[MACE-MPA-0 (machine-learned potential)] GaLaSi in C2/m: formation enthalpy = -0.62 eV atom⁻¹
[SOGGA] TiTaNbRu3 in P3m1: formation enthalpy = -0.39 eV atom⁻¹
[GGA-PBEsol] Sn2Zn2AsSb3 in C2: formation enthalpy = -0.04 eV atom⁻¹
[HSE] SnRh in P213: formation enthalpy = -0.67 eV atom⁻¹
[GGA-PBEsol] LaRhTe in F-43m: formation enthalpy = -1.11 eV atom⁻¹
[r²SCAN] Ti2NbAl5 in Pmm2: formation enthalpy = -0.44 eV atom⁻¹
[r²SCAN] Ti2WC3 in Cm: formation enthalpy = -0.26 eV atom⁻¹
[mBEEF] HfZrB4 in Pmmm: formation enthalpy = -1.02 eV atom⁻¹
[vdW-DF-C09] BiSc4Sb3S4 in I4mm (remark: doubtful: it includes the strain energy of another functional's geometry): formation enthalpy = -1.39 eV atom⁻¹
[rVV10] 1T-Gd2CCl2 in P-3m1: formation enthalpy = -1.65 eV atom⁻¹
[r2SCAN+rVV10] Hf3Se5Te in R3 (remark: doubtful: it includes the strain energy of another functional's geometry): formation enthalpy = -1.45 eV atom⁻¹
[GGA-PBEsol] BaPb4SnS6 in C2/m: formation enthalpy = -0.80 eV atom⁻¹
[GGA-PBEsol] YCrSi in P4/nmm (remark: not the ground state; doubtful): formation enthalpy = -0.45 eV atom⁻¹
[TM] HfNb2TaN4 in Pmm2: formation enthalpy = -1.32 eV atom⁻¹
[DFT-LDA] AlNiFeTi in F-43m: formation enthalpy = -0.61 eV atom⁻¹
[r2SCAN+rVV10] MgSiAsP in I212121 (remark: doubtful: it includes the strain energy of another functional's geometry): formation enthalpy = -0.46 eV atom⁻¹
[PET-OMat-S (machine-learned potential)] Cu2GeSe3 in P31m: formation enthalpy = -0.19 eV atom⁻¹ [experimental value: Cu2GeSe3 (Cc): formation enthalpy -170 kJ/mol (at 298 K, by electromotive force measurements)]
[HSE] SnCo4Ge7 in P-43m: formation enthalpy = 0.08 eV atom⁻¹
[MACE-MPA-0 (machine-learned potential)] Pt2ZrMgSr in I-4m2: formation enthalpy = -0.81 eV atom⁻¹
[WC] Al3NP2 in Imm2 (remark: doubtful: it includes the strain energy of another functional's geometry): formation enthalpy = -0.74 eV atom⁻¹
[rev-vdW-DF2] CsRbBi2S4 in C2: formation enthalpy = -0.84 eV atom⁻¹
[PET-OMAD-S+D3(BJ) (machine-learned potential)] ZnMgSi2P4 in Cm: formation enthalpy = -0.28 eV atom⁻¹
[optB86b-vdW] InAu5Ag in Cm (remark: doubtful: it includes the strain energy of another functional's geometry): formation enthalpy = -0.09 eV atom⁻¹
[HSE] Ni6YP4 in P-6m2 (remark: doubtful: it includes the strain energy of another functional's geometry): formation enthalpy = -0.75 eV atom⁻¹
[r2SCAN+SOC] Ru4CaSr3P4 in I4mm (remark: doubtful: it includes the strain energy of another functional's geometry): formation enthalpy = -0.95 eV atom⁻¹
[GGA-PBEsol] YKSSe in R3m: formation enthalpy = -1.86 eV atom⁻¹
[AM05] GaRh3CaGe in P-6m2: formation enthalpy = -0.64 eV atom⁻¹
[AM05] Y2Ni2Te in P-6m2 (remark: doubtful: it includes the strain energy of another functional's geometry): formation enthalpy = -0.75 eV atom⁻¹
[GGA-PBEsol] Cu5Sc in P6/mmm: formation enthalpy = -0.13 eV atom⁻¹
[r2SCAN+D3(BJ)] Ga2TeS in C2/m: formation enthalpy = -0.58 eV atom⁻¹
[r2SCAN+D3(BJ)] BiYSr2O6 in C2/m (remark: doubtful: it includes the strain energy of another functional's geometry): formation enthalpy = -2.72 eV atom⁻¹
[r²SCAN] Fr2LiScBr2Cl4 in I4/mmm: formation enthalpy = -2.27 eV atom⁻¹